Simulation summary

Ga2Se2Te [No. 109]; HSE06; lattice constant a 7.349 Å; lattice constant c 10.89 Å; density 4.801 g/cm³; mean distance to the nearest neighbour 2.456 Å; shortest distance from Ga to its first shell of neighbours 2.428 Å; longest distance from Ga to its first shell of neighbours 2.566 Å; vs experimental value: a = 7.261, c = 10.72 Å (diffraction)
Lu2ScNbO7 [No. 63]; PBEsol; formation energy -3.29 eV/atom
Hf4MnRu [No. 59]; PET-OMat-S (machine-learned potential); bulk modulus 139 GPa
Zr3Sn [No. 194]; LDA; density of states within about 0.2 eV of the Fermi level 0.867 states/eV per atom
Li3CoC4 [Immm]; r2SCAN+rVV10; net magnetic moment 0.04 μB/atom
NaAlZr2O6 [No. 25]; SevenNet-l3i5+D3(BJ) (machine-learned potential); formation energy -2.80 eV/atom
CaSbAsO6 [P-31m]; PBEsol; mean electron effective mass 0.49 m_e
V2CrS4Se2 [P3m1], +2.25% biaxial strain in the (0001) plane, other dimensions held; rev-vdW-DF2; net magnetic moment 0.17 μB/atom
C8O4Se2 [Pca21]; TASK; mean electron effective mass 3.39 m_e
C22H10Cl4N2 [No. 2]; HSE06+D3; calculated smallest direct gap 2.107 eV
FeGa2Al6 [P-62m]; WC; net magnetic moment 0.04 μB/atom
C5H3I2N [No. 42]; r2SCAN+rVV10; volume 15.8 Å³/atom; vs experimental value: volume 16.30 Å³/atom (148 K, diffraction)
HfPd4Al3 [R-3m]; LDA; density of states within about 0.2 eV of the Fermi level 0.478 states/eV per atom
ZrV2Te4 [No. 12]; PBEsol; net magnetic moment 0.00 μB/atom
Mo5Ni2 [No. 12], under 9 GPa; PBEsol; density of states within about 0.2 eV of the Fermi level 0.801 states/eV per atom
B19 VPt [Pmma]; WC; density of states within about 0.2 eV of the Fermi level 1.003 states/eV per atom; mean Fermi velocity 3.095 10⁵ m/s
TiCo4Al3 [No. 139]; SevenNet-l3i5 (machine-learned potential); elastic constant C44 91.05 GPa; Poisson's ratio (Hill average) 0.320; longitudinal speed of sound in a polycrystal 6.359 km/s; transverse speed of sound in a polycrystal 3.274 km/s; elastic Debye temperature 476.4 K
Ta3CoPd2Ge3 [No. 38]; r2SCAN; density 12.58 g/cm³; mean distance to the nearest neighbour 2.482 Å; lattice constant a 3.776 Å; lattice constant b 11.37 Å; lattice constant c 6.347 Å; mean distance from the Ta site to its first shell of neighbours 2.989 Å
Na2FeBr4 [No. 65], parallel spins; PBEsol; volume 27.6 Å³/atom
CdGeCl4 [No. 12]; DD-PBE0; calculated band gap 4.59 eV
YCo2In [No. 194]; vdW-DF-cx; density of states within about 0.2 eV of the Fermi level 1.255 states/eV per atom; spin polarisation near the Fermi level -46.94 %; largest spin moment on one atom 0.964 μB
Ge2SnS2Te [No. 164]; HSE06 (remark: doubtful: it includes the strain energy of another functional's geometry); formation energy -0.13 eV/atom
MnFe2Pb3 [No. 65]; HSE06; formation energy 0.17 eV/atom
Al6NP4As [P3m1]; HSE06; onset of strong absorption (10 per μm) 4.187 eV; reflectance at 589 nm 22.58 %; refractive index at 589 nm 2.809; extinction coefficient at 589 nm 0.060; refractive index at 193 nm 2.261; extinction coefficient at 193 nm 2.965